Simulation summary

Formula & Space group & Case & Method & Remark & Result & experiment \\
\hline
(11$\bar{2}$0) rhombohedral intermetallic Co$_{3}$Ni surface & #166 & 4.9 Å film & r²SCAN & - & density of states within about 0.2 eV of the Fermi energy 0.859 states/eV per atom; spin polarization near the Fermi level -63.12 %; maximum spin magnetic moment on a single atom 2.063 Bohr magnetons & - \\
TiIrCuAl6 & P4mm & neutral Ti-on-Ir antisite, 36-atom cell & HSE & - & density of states within about 0.4 eV of the Fermi energy 0.356 states/eV per atom & - \\
trigonal BaLaPd$_{2}$Sb$_{2}$ (barium lanthanum palladium antimonide) & #164 & neutral barium on the lanthanum site (BaLa), 24-atom cell & r2SCAN+SOC & doubtful & density of states within about 0.4 eV of the Fermi energy 0.452 states/eV per atom & - \\
SrSiO3 & Pm-3m & - & r2SCANh & - & calculated largest eigenvalue gap in the neighborhood of the Fermi level 4.822 eV; calculated highest occupied to lowest unoccupied eigenvalue gap 4.822 eV & - \\
tetragonal La$_{3}$Ti$_{2}$N$_{6}$ (lanthanum titanium nitride) & #139 & - & r²SCAN & - & density of states within about 0.4 eV of the Fermi energy 0.301 states/eV per atom & - \\
Pb4SSe3 & C2/m & (010) surface, 8.6 Å film & SCAN & - & ionisation energy 4.81 eV & - \\
cubic intermetallic AgSnBi & #216 & calcium-on-silver substitution (CaAg), 1 in 8 & LAK & - & density of states within about 0.4 eV of the Fermi energy 0.329 states/eV per atom & - \\
trigonal CdZn$_{3}$S$_{3}$Se & #156 & neutral zinc on the cadmium site (ZnCd) (next to 1 S and 3 Se), 48-atom cell & HSE & - & mean radial displacement of the defect's first coordination shell (positive outward) -0.151 Å; displacement d$_{max}$ of the most displaced host atom 0.187 Å & - \\
Ni5AgIn9 & P31m & neutral In vacancy (next to 1 Ag, 6 In and 5 Ni), 30-atom cell, from the pure elements & GGA-PBEsol & - & defect formation enthalpy ΔH$_{f}$ 1.66 eV & - \\
tetragonal intermetallic Lu$_{5}$ScRu$_{4}$Al$_{2}$ & #139 & - & r²SCAN & - & formation energy per atom -0.53 eV/atom & - \\
GaSF & - & 2D sheet & HSE & - & calculated largest eigenvalue gap in the neighborhood of the Fermi level 5.106 eV; calculated highest occupied to lowest unoccupied eigenvalue gap 5.106 eV & - \\
cubic HfV$_{2}$O$_{7}$ (hafnium vanadium oxide) & #205 & zirconium-on-vanadium substitution (Zr$_{\mathrm{V}}$), 1 in 8 & r2SCAN+rVV10 & - & calculated largest eigenvalue gap in the neighborhood of the Fermi level 2.819 eV; calculated highest occupied to lowest unoccupied eigenvalue gap 0.000 eV & - \\
LuScTa2O8 & P2 & Mo substituting for Ta (site 2 of 2), 1 in 4 & LDA & doubtful: it includes the strain energy of another functional's geometry & substitutional energy 3.95 eV & - \\
spinel CuInSnS$_{4}$ & #74 & cadmium-on-indium substitution (CdIn), 1 in 4 & GGA-PBEsol & - & calculated largest eigenvalue gap in the neighborhood of the Fermi level 0.375 eV; calculated highest occupied to lowest unoccupied eigenvalue gap 0.000 eV & undoped CuInSnS4 (alloy, Fd-3m): band gap = 1.58 eV (80 K, photoluminescence) \\
monoclinic In$_{8}$P$_{6}$AsSb & #6 & neutral missing phosphorus atom (VP) (site 6 of 6), 32-atom cell & vdW-DF & - & calculated highest occupied to lowest unoccupied eigenvalue gap 0.000 eV & - \\
Y2CN2O2 & P-3m1 & (11-20) surface, 7.4 Å film & HSE & - & surface formation energy 1.00 J m-2 & - \\
α-Ti & P63/mmc & - & GGA-PBEsol & - & density of states within about 0.2 eV of the Fermi energy 1.128 states/eV per atom; mean Fermi velocity ⟨v$_{F}$⟩ 2.705 10⁵ m/s & - \\
hexagonal YNbN$_{2}$ (yttrium niobium nitride) & #194 & tantalum-on-niobium substitution (TaNb), 1 in 8 & r2SCAN+SOC & doubtful: it includes the strain energy of another functional's geometry & substitutional energy 0.07 eV & - \\
monoclinic intermetallic Ga$_{5}$Al$_{7}$ & #12 & - & HSE & - & density of states within about 0.4 eV of the Fermi energy 0.380 states/eV per atom & - \\
trigonal Ti$_{3}$WAl$_{2}$C$_{2}$ (titanium tungsten aluminum carbide) & #156 & silver-on-titanium substitution (AgTi) (site 2 of 3), 1 in 12 & optB86b-vdW & - & density of states within about 0.4 eV of the Fermi energy 0.471 states/eV per atom & - \\
Mn3WO6 & R3 & - & GGA-PBEsol & - & maximum spin magnetic moment on a single atom 3.989 Bohr magnetons & ordered moment = 4.4 μB (Ni3TeO6-type, for Mn, 5 K, neutron powder diffraction) \\
AgAlO2 & P63/mmc & (10-10) surface, 5.0 Å film & HISS & - & calculated minimum direct energy gap 4.819 eV & - \\
Hg8STe7 & Fmm2 & - & HSE & - & calculated highest occupied to lowest unoccupied eigenvalue gap 0.140 eV & - \\
A15 Nb$_{3}$Pb & - & - & HSEsol & - & calculated E$_{g}$ 0.00 eV & band gap = 0 eV (A15, a metal, no gap) \\
Hf2As & P-62m & (10-10) surface, 6.2 Å film & LDA & - & density of states within about 0.2 eV of the Fermi energy 0.907 states/eV per atom & - \\
AlGeTe$_{3}$ & - & 2D sheet & N12 & - & WF 4.82 eV & - \\
trigonal Zr$_{3}$Ti$_{3}$CoSe$_{2}$ (zirconium titanium cobalt selenide) & #157 & - & HSE12 & - & density of states within about 0.4 eV of the Fermi energy 0.434 states/eV per atom & - \\
BaCuSi & P213 & neutral Cu-on-Si antisite, 24-atom cell & GGA-PBEsol & - & density of states within about 0.4 eV of the Fermi energy 0.476 states/eV per atom & - \\
Sr2MgBiP & Cmc21 & - & r²SCAN & - & electron effective mass m* 0.18 mₑ & - \\
(010) orthorhombic intermetallic YNiGa surface & #62 & 6.4 Å film & GGA-PBEsol & - & density of states within about 0.2 eV of the Fermi energy 0.912 states/eV per atom & - \\
(11$\bar{2}$0) trigonal intermetallic Co$_{2}$AuCu$_{3}$Sn$_{6}$ surface & #149 & 10.6 Å film & LDA & doubtful: it includes the strain energy of another functional's geometry & surface formation energy 1.17 J m-2 & - \\
tetragonal Sr$_{2}$Pd$_{4}$CuSi$_{3}$ (strontium palladium copper silicide) & #115 & antimony-on-silicon substitution (SbSi) (4-fold site), 1 in 12 & GGA-PBEsol & - & density of states within about 0.4 eV of the Fermi energy 0.501 states/eV per atom & - \\